Simulation summary

In the lab, K2HN3C3O3 (Cmcm) shows an optical gap of 4.94 eV (UV absorption cut-off edge). B1WC predicts that K2HN3C3O3 (Cmcm) has a calculated width of the largest electronic gap close to EF of 5.920 eV and a calculated ε(lowest unoccupied) − ε(highest occupied) of 5.920 eV.
PBEsol predicts that As replacing Al in Al2ZnO4 spinel (Fd-3m) (on 1 of 16 sublattice sites) has a calculated width of the largest electronic gap close to EF of 2.533 eV and a calculated ε(lowest unoccupied) − ε(highest occupied) of 2.533 eV.
HSE06 predicts that F replacing O in Sr2OBr2 (Ibam) (on 1 of 6 sublattice sites) has a calculated width of the largest electronic gap close to EF of 4.624 eV and a calculated ε(lowest unoccupied) − ε(highest occupied) of 0.000 eV.
DSH predicts that Ta substituting for Sc (site 2 of 2) in Y3ScO6 (R-3) (1 in 4) has a calculated width of the largest electronic gap close to EF of 4.705 eV, a calculated ε(lowest unoccupied) − ε(highest occupied) of 2.223 eV, a total spin magnetic moment of the cell of 2 μB and a maximum site-projected spin moment of 1.372 μB.